compound, symmetry, system, expt., method, remark, result
Au3Ag4In2, C2/m, -, -, SevenNet-l3i5 (machine-learned potential), -, cell volume per atom 19.0 Å³ per atom
TiMo4Al, C2/m, -0.75% uniaxial deformation along [001], -, LDA, -, density of states within about 0.2 eV of the Fermi energy 0.817 states/eV per atom
delafossite AgInO2, R-3m, under +3.6% shear between [11-20] and [0001], "unstrained AgInO2 (3-layer polytype, R-3m): smallest direct gap 3.0 eV (powder, diffuse reflectance)", HSE06, -, calculated minimum direct band gap 2.518 eV
Sr2In6Cd, P-3m1, -, -, PBEsol, -, unit-cell parameter a 6.526 Å; lattice constant c 6.605 Å; crystallographic density D_x 6.656 g/cm3; average nearest-neighbor distance 3.072 Å
Cs2TlCl5, I4mm, "[110] axis strained by +1.5%, remaining dimensions unchanged", -, HSE06, -, calculated minimum direct band gap 3.723 eV; harmonic average of the effective mass of holes over crystal directions 2.909 m_e; ΔE vs. the undeformed cell 0.078 meV atom⁻¹; uniaxial normal stress (compression negative) 0.139 GPa
Mg2TaSe3, P-3m1, -, -, SevenNet-0 (machine-learned potential), -, Hill shear modulus 32.15 GPa; aggregate Young's modulus Y (VRH) 87.51 GPa; elastic modulus C11 149.6 GPa; elastic modulus C12 83.62 GPa; elastic modulus C13 84.22 GPa; elastic modulus C33 140.9 GPa
HgGeS, P3m1, -, -, r2SCAN+rVV10, -, unit-cell parameter a 3.439 Å; lattice constant c 7.340 Å; crystallographic density D_x 6.744 g/cm3; average nearest-neighbor distance 2.748 Å
SnMoS4, P2/m, -, -, rVV10, without LO-TO splitting, ω_max(Γ) 328 cm^-1
B6Sb, R-3m, -, -, r2SCAN, -, electron effective mass m* 0.21 m_e
C6H5NO3, P21/m, at 1 GPa, -, r2SCAN+D3(BJ), -, harmonic average of the effective mass of holes over crystal directions 2.206 m_e
Ni3Sn-type Ti3In, -, under biaxial strain of -0.5% in the (0001) plane, -, LDA, -, density of states within about 0.2 eV of the Fermi energy 1.048 states/eV per atom
CaRhAs, P4_2/mmc, -, -, PBEsol, doubtful, reflectance at 589 nm 55.82 %; index of refraction n for 589 nm light 1.204; imaginary part of the refractive index at 589 nm 2.458; index of refraction n for 193 nm light 1.643
W3GaC2, P63/mmc, -, -, SCAN, doubtful: it includes the strain energy of another functional's geometry, E_f 0.27 eV atom⁻¹
C3H3BrN2O3, P2_1/m, -, -, GAM, -, calculated minimum direct band gap 3.164 eV
NpPd2Si2, I4/mmm, under biaxial strain of +3.6% in the (110) plane, -, LDA, not the ground state, magnetization M 0.75 Bohr magnetons per atom
Hf2SnS4Se2, P3m1, -, -, LDA, -, calculated minimum direct band gap 1.060 eV
BaCuBiS3, P2_1/m, +1.5% uniaxial deformation along [010], -, r2SCAN, -, electron effective mass m* 0.40 m_e
Mo5Cr3, Cmmm, -, -, PBEsol, -, unit-cell parameter a 6.058 Å; lattice parameter b 8.569 Å; lattice constant c 4.271 Å; crystallographic density D_x 9.524 g/cm3; average nearest-neighbor distance 2.601 Å
IrPd3Ni, Cm, -, -, r2SCAN, -, magnetization M 0.47 Bohr magnetons per atom
In4Se5S3, Cm, Cm order with 52% unlike pairs, -, DD-RSH-CAM, -, calculated band gap E_g 1.17 eV
Al4N3P, R3m, -, -, WC, -, density of states within about 0.2 eV of the Fermi energy 0.125 states/eV per atom
MoPt5, P4/mmm, on the lattice of CrPt5, -, LDA, -, density of states within about 0.2 eV of the Fermi energy 1.135 states/eV per atom
Cr2NiIr5, I4/mmm, -, -, r2SCAN, -, magnetization M 0.37 Bohr magnetons per atom
Pb3Te2Br2, C2/m, under biaxial strain of -1.5% in the (001) plane, -, r2SCAN, -, 50th-percentile optical transition energy 3.341 eV; ΔE vs. the undeformed cell 3.000 meV atom⁻¹; mean in-plane stress σ_∥ (positive = tensile) -0.820 GPa
BeIn5O8, F-43m, -, -, N12, -, cell volume per atom 12.5 Å³ per atom
SnGeS2Se2, Cm, -, -, HSE06+D3, -, cell volume per atom 23.3 Å³ per atom
HfO2, Pmn2_1, -, HfO2 (phase not stated): band gap 5.8 eV (approximate), M06-2X, -, calculated band gap E_g 8.53 eV
SrBi2S6, P-31m, -, -, r2SCAN, -, cell volume per atom 28.2 Å³ per atom
AuNa2AsS4, Pmn2_1, using the AgNa2AsS4 cell parameters, -, r2SCAN, -, electron effective mass m* 0.62 m_e
C10H12Br2CuN4O2, P-1, at 4 GPa, -, r2SCAN+D3(BJ)-ATM, -, magnetization M 0.03 Bohr magnetons per atom
Sr3Al2Cd4, C2/m, -, -, PBEsol, -, frequency of the lowest Γ-point optical mode (negative values denote imaginary frequencies) 36.41 cm^-1
Y4Hf3Si3O18, Cm, using the Y4Hf3Ti3O18 cell parameters, -, r2SCAN+rVV10, doubtful, harmonic average of the effective mass of holes over crystal directions 2.132 m_e